Calculated properties

At the r2SCAN level, SnGa3Ni3Ge2 (P3m1) shows a volume of 15.7 Å³/atom. At the rev-vdW-DF2 level, CaBi2Te4 (R-3m) shows a magnetization M of 0.00 μ_B/atom. At the GW (G₀W₀@r2SCAN) level, lithium difluorophosphate (P42mc) (start: r²SCAN) shows a calculated bandgap of 10.93 eV. According to r2SCAN, CdUO4 (Cmmm) has a magnetization M of 0.00 μ_B/atom. In experiments on MnO(OH) (Pnma), the volume is 8.72 Å³/atom (diffraction). According to r2SCAN+rVV10, manganese oxyhydroxide (P21) has a volume of 9.2 Å³/atom. According to HSE06, ZrIn2I6 (P4/mnc) has a calculated bandgap of 2.35 eV. Experimentally, CdI2 (P3m1) has a volume of 35.47 Å³/atom (diffraction). At the HSE06+D3 level, 4H-cadmium iodide shows a volume of 34.2 Å³/atom. In the lab, PtMnSb (F-43m) shows an ordered moment of 4.02 μB (for Mn, XMCD sum rules) and a saturation magnetisation of 0.691 T (bulk value, approximate). At the PBE level, PtMnSb (F-43m) shows a maximum magnetic moment on an individual atom of 3.87 μ_B, a magnetization of 0.78 T, an absolute DOS spin polarization at EF of 63 % and an energetic preference for ferromagnetism over the lowest-lying alternative ordering of 140 meV per magnetic atom. Measurements on Cr2NiS4 (C2/m) find an ordered moment of 1.57 μB (for Cr, 1.8 K, powder neutron diffraction). According to r2SCAN+rVV10, Cr2NiS4 (P21/m) (remark: the magnetic order is undecided) has a maximum magnetic moment on an individual atom of 2.60 μ_B, a magnetization of 0.00 T and an absolute DOS spin polarization at EF of 0.0 %. At the r2SCAN level, GaNi4As (Pmn21) shows a shear modulus of 42.6 GPa and a Young's modulus E of 118 GPa. According to PBE, Mn5SiB2 (I4/mcm) has a mass density of 6.79 g/cm³, an energy above the lowest-energy combination of other phases of 8 meV per atom, an atomization energy per atom of 4.97 eV/atom and a DOS at the Fermi level of 0.90 per eV per atom. According to r2SCAN+rVV10, SrPbS2 (P4/mmm) has a formation energy per atom of -1.59 eV/atom. Experimentally, MnNiO3 (R-3) has an ordered moment of 2.2 μB (for Mn, neutron diffraction). Experimentally, MnNiO3 (ilmenite, R-3) has a saturation magnetisation of 0.126 T (298 K). At the r2SCAN level, MnNiO3 (Im-3) shows a maximum magnetic moment on an individual atom of 4.52 μ_B, a magnetization of 0.63 T, an absolute DOS spin polarization at EF of 100 % and an energetic preference for ferromagnetism over the lowest-lying alternative ordering of -8 meV per magnetic atom. In the lab, MgTiO3 (R-3) shows a density of 3.896 g/cm³ (geikielite, ilmenite type, 299 K, X-ray diffraction). According to PBE, ilmenite magnesium titanate has a mass density of 3.79 g/cm³, an energy above the lowest-energy combination of other phases of -9 meV per atom and an atomization energy per atom of 6.18 eV/atom. According to r2SCAN+rVV10, Bi2GaK2Rb (Ibam) has a formation energy per atom of -0.42 eV/atom. At the r2SCAN+D4 level, PN4H8I (P4/nbm) shows a calculated bandgap of 4.61 eV. As measured, SbI3 (R-3) has a band gap of 2.2 eV. According to HSE06, trigonal antimony triiodide has a calculated bandgap of 2.61 eV. According to r2SCAN+U, RhNiF6 (R-3) has a mass density of 4.82 g/cm³ and an energy above the lowest-energy combination of other phases of -46 meV per atom. According to r2SCAN+rVV10, AgF2 (Cmce) has an energy above the lowest-energy combination of other phases of -67 meV per atom. According to r2SCAN+rVV10, Th3Se2S4 (P3m1) has a volume of 30.9 Å³/atom. According to HSE06, LaCm3O6 (P3m1) has a calculated smallest direct gap of 4.53 eV. At the optB86b-vdW level, NbI2Br3 (P63/mmc) shows a calculated bandgap of 1.22 eV. According to HSE06, NbAcO4 (I41/a) has a calculated smallest direct gap of 6.06 eV. According to r2SCAN+U, murdochite-type MnNi6O8 (Fm-3m) has a formation energy per atom of -1.37 eV/atom. According to r2SCAN, MnZr5Sb3 (P-62m) has a mass density of 7.64 g/cm³, an energy above the lowest-energy combination of other phases of 55 meV per atom, an atomization energy per atom of 5.02 eV/atom and a DOS at the Fermi level of 0.57 per eV per atom. According to r2SCAN, U2BN2 (Cmcm) has a mass density of 13.09 g/cm³, an energy above the lowest-energy combination of other phases of 17 meV per atom, an atomization energy per atom of 6.66 eV/atom and a DOS at the Fermi level of 0.49 per eV per atom. According to r2SCAN, Ir2ScLu2 (R-3) has a mass density of 12.32 g/cm³, an energy above the lowest-energy combination of other phases of 56 meV per atom, an atomization energy per atom of 6.30 eV/atom and a DOS at the Fermi level of 0.41 per eV per atom. At the r2SCAN level, TiHfO2 (P-6) shows a magnetization M of 0.00 μ_B/atom. At the r2SCAN+U level, VFeLa2O6 (P21/c) shows a magnetization M of 0.30 μ_B/atom. According to r2SCAN, Al2GdSi2C4 (P-3m1) has a volume of 11.6 Å³/atom. At the HSE06 level, ThSrI6 (P-31c) shows a calculated smallest direct gap of 4.08 eV. At the r2SCAN+U+rVV10 level, Ni3MnCl8 (R-3m) shows a volume of 20.7 Å³/atom.